Calculated properties

| Compound | Space group | System | Theory | Remark | Result | measured |
|---|---|---|---|---|---|---|
| ordered GaTe₀.₅Se₀.₅ | P-6m2, no. 187 | -1.2% axial strain in the [11-20] direction | HSE06+D3 | - | calculated direct gap E_g,dir 1.102 eV; strain energy per atom 1.216 meV atom⁻¹; uniaxial stress (+ tensile, − compressive) -1.018 GPa | GaTe0.5Se0.5 (alloy, monoclinic, C2/m): band gap 1.8 eV (nanostructure, photoluminescence) |
| TeAsBr | P6₃mc, no. 186 | - | MACE-MPA-0+D3(BJ) (machine-learned potential) | - | minimum optical phonon frequency ω_min at the Γ point (imaginary modes negative) 18.17 cm⁻¹ | - |
| MgLaAu₂Zn₂ | P-3m1, no. 164 | - | DFT (r2SCAN) | - | unit cell dimension a 4.485 Å; c 7.053 Å; D_calc 9.296 g/cm³; mean nearest-neighbor separation 2.765 Å | - |
| K2PtS2 | Immm | +3% biaxial strain in the (010) plane, other dimensions held | DFT (r2SCAN) | - | minimum optical phonon frequency ω_min at the Γ point (imaginary modes negative) 79.03 cm⁻¹; orientationally averaged electronic relative permittivity ε_r,∞ 4.969; polarization-averaged long-wavelength refractive index 2.229 | - |
| Ag₂ZnSiO₄ | Pc, no. 7 | - | PET-MAD-S 1.6 (machine-learned potential) | without LO-TO splitting | highest-frequency Γ mode without LO–TO splitting 907 cm⁻¹ | - |
| ZrAuMg₄ | P6/mmm, no. 191 | - | DFT (r2SCAN) | - | ΔH_f -0.12 eV per atom | - |
| MnTl12 | Im-3 | - | DFT (r2SCAN) | - | cell volume per atom 29.1 A^3/atom | - |
| ordered Hf₀.₂₅Zr₀.₇₅Pd₂ | Immm, no. 71 | - | PET-OMAD-S (machine-learned potential) | - | ΔH_f -0.78 eV per atom | - |
| CaNi₄O₈ | R-3m, no. 166 | - | PET-OMat-S (machine-learned potential) | - | cell volume per atom 12.1 A^3/atom | - |
| Zr4SiGe3 | Pm | - | DFT (r2SCAN) | - | cell volume per atom 18.5 A^3/atom | - |
| Mg₂Sn₃O₈ | C2/m, no. 12 | - | DFT (r2SCAN) | - | mean Sn–neighbor distance (6 nearest neighbors) 2.076 Å | - |
| Ba₂V₂Se₂OF₂ | I4/mmm, no. 139 | -0.75% axial strain in the [100] direction | DFT (r2SCAN) | not the ground state; doubtful: two programs disagree under PBEsol | c 19.07 Å; longest F–neighbour distance in the first coordination sphere 3.022 Å; avg. transverse strain ε_T 0.250 % | - |
| AgNiSb₂ | P-3m1, no. 164 | - | DFT-PBEsol | - | cell volume per atom 20.0 A^3/atom | - |
| RhIr₄Al₅ | P4/mmm, no. 123 | - | DFT-PBEsol | - | K_0 240 GPa | - |
| Sn (tin) | C2/m, no. 12 | - | DFT (LDA) | - | density of states within about 0.2 eV of the Fermi energy 0.040 states/eV per atom | - |
| In2Ga2PAs3 | P3m1 | - | PET-OMat-S (machine-learned potential) | - | cell volume per atom 26.0 A^3/atom | - |
| Mg₂SiGeO₆ | C2/m, no. 12 | - | DFT (r2SCAN) | - | maximum zone-centre phonon frequency ω_max of the modelled cell 792.5 cm⁻¹; energy of mixing ΔE_mix (reference states: MgSiO₃ and MgGeO₃, both in space group Cmcm) 9.359 meV atom⁻¹ | - |
| Cs₂SnSb₂ | Ibam, no. 72 | - | mBEEF | - | ΔH_f -0.48 eV per atom | - |
| Ca₂MgTe₃ | P-3m1, no. 164 | - | DFT (LDA) | doubtful: it includes the strain energy of another functional's geometry | ΔH_f -1.39 eV per atom | - |
| TaW₃N₄ | Cmm2, no. 35 | - | DFT-PBEsol | without LO-TO splitting | highest-frequency Γ mode without LO–TO splitting 592 cm⁻¹ | - |
| ilmenite-type LiNbO3 | R-3 | +2% biaxial strain in the (11-20) plane | DFT (r2SCAN) | - | cell volume per atom 11.5 A^3/atom | unstrained LiNbO3 (R-3): volume 11.26 Å³/atom (diffraction) |
| Au3Ag2 | I4/mmm | - | DFT (LDA) | doubtful | density of states within about 0.2 eV of the Fermi energy 0.239 states/eV per atom | - |
| ZrSn₂SSe₅ | P3m1, no. 156 | using the TiSn₂SSe₅ cell parameters | r2SCAN+rVV10 | without LO-TO splitting | highest-frequency Γ mode without LO–TO splitting 332 cm⁻¹ | - |
| Mg₂PbSnS₄ | P2/m, no. 10 | - | DFT-PBEsol | - | unit cell dimension a 6.726 Å; b 3.885 Å; c 6.865 Å; D_calc 4.924 g/cm³; mean nearest-neighbor separation 2.702 Å; β (conventional cell) 109.1 degrees | - |
| Ba₂PtAgN | P4/mmm, no. 123 | - | optB88-vdW | - | density of states within about 0.2 eV of the Fermi energy 0.452 states/eV per atom | - |
| SrNbNO₂ | P4mm, no. 99 | using the BaNbNO₂ cell parameters | DFT (LDA) | - | calculated direct gap E_g,dir 1.724 eV | unstrained SrNbNO2 (perovskite, I4/mcm): band gap 1.8 eV (powder, UV-vis diffuse reflectance spectroscopy) |
| InPtAl₅ | P4/mmm, no. 123 | - | DFT (r2SCAN) | - | calculated energy gap 0.00 eV | - |
| RbB3S5 | P1 | - | hybrid DFT (HSE06) | - | calculated energy gap 3.54 eV | - |
| cubic perovskite BaMoO₃ | Pm-3m, no. 221 | uniaxially strained by +1% along [001], zero transverse strain | DFT-PBEsol | without LO-TO splitting | highest-frequency Γ mode without LO–TO splitting 550 cm⁻¹ | - |
| Rb2As2Cl3F5 | P1 | - | DFT-PBEsol | - | modulus of rigidity (Hill average) 2.27 GPa; VRH Young's modulus 6.29 GPa; maximum zone-centre phonon frequency ω_max of the modelled cell 637.9 cm⁻¹; VRH Poisson's ratio 0.385; polycrystalline longitudinal sound velocity 2.081 km s⁻¹; speed of sound (shear waves, polycrystal) 0.899 km s⁻¹ | - |
| BeIn₂SnAs₂P₂ | C2, no. 5 | under 3 GPa pressure | DFT (r2SCAN) | - | minimum optical phonon frequency ω_min at the Γ point (imaginary modes negative) 71.27 cm⁻¹ | - |
| TiAgSn | P6₃/mmc, no. 194 | - | MACE-MPA-0 (machine-learned potential) | - | K_0 89 GPa | - |